First-principles data

Formula & Space group & System & Theory & Remark & Theoretical smallest direct gap [eV] & observed \\
\hline
Al7PAs5Sb & R3m & - & PBEsol+D3(BJ) & - & 0.692 & - \\
zinc blende CdS & F-43m & under uniaxial strain of -1% in the [001] direction & GW (G0W0 from PBE) & - & 1.904 & unstrained CdS (cubic, F-43m): band gap = 2.5 eV (direct) \\
Zr3Hf2O10 & I4/mmm & biaxially strained by +2.4% in the (001) plane & PBEsol & - & 3.021 & - \\
Zr2PbCaO6 & Pmm2 & - & PBE+U & - & 3.287 & - \\
MgCaNH & I41md & +1.5% (100) biaxial strain, out-of-plane dimension fixed & r²SCAN0 & - & 3.733 & - \\
GaS & P-6m2 & biaxially strained by +3% in the (0001) plane & GW (G0W0 from PBE) & - & 1.888 & unstrained GaS (P63/mmc): smallest direct gap = 2.8 eV (298 K, approximate one-photon absorption edge) \\
SnPb5S4Se2 & C2/m & under uniaxial strain of +1.5% in the [010] direction & PBE & - & 0.302 & - \\
Hf2CdMgO6 & R3 & - & PBEsol & - & 3.465 & - \\
YCuS2 & I-42d & lattice fixed to that of CuInS2 & PBEsol & - & 1.417 & - \\
ZnCd2MgTe4 & Pm & pressurized to 3 GPa & PBE0@PBE & - & 2.678 & - \\
NbBiO4 & Cmmm & - & HSE06 & - & 2.399 & NbBiO4 (P-1): optical gap = 3.36 eV (at an unstated temperature, by diffuse reflectance, on a polycrystal) \\
Al2AsPO8 & I-4 & - & HSE06@PBE & - & 6.674 & - \\
InSc4YN6 & Cm & +3.6% [010]/[001] shear strain & HSE06 & - & 1.903 & - \\
Ca3GeS & Pnma & - & r2SCAN & - & 1.005 & - \\
Li2AgF3 & Immm & pressurized to 4.5 GPa & PBE0@PBE & - & 5.391 & - \\
MoSSe & - & 2D slab & HSE06 & - & 2.245 & - \\
Al2GaInAsSb3 & Pm & +2% [010] uniaxial strain, lateral dimensions fixed & PBE & doubtful: the gap is so narrow that the bands may be crossed or inverted & 0.055 & - \\
AlBiSe3 & R3c & - & PBE0 & - & 2.374 & - \\
SbCl3 & R-3 & pressurized to 1 GPa & LDA (VWN) & - & 3.168 & - \\
Si3Ge5 & P-43m & - & GW (G0W0 from PBE) & - & 0.974 & - \\
LuScO3 & P3m1 & - & PBE & - & 4.051 & - \\
Al2InN3 & Immm & lattice fixed to that of GaAl2N3 & GW (G0W0 from PBE) & - & 4.548 & - \\
WMoS3Se & P3m1 & +1% biaxial strain in the (0001) plane & rev-vdW-DF2 & - & 0.859 & - \\
cubic perovskite HfPbO3 & - & - & HSE06 & - & 3.516 & HfPbO3 (perovskite, Pbam): band gap = 3.4 eV (optical measurement) \\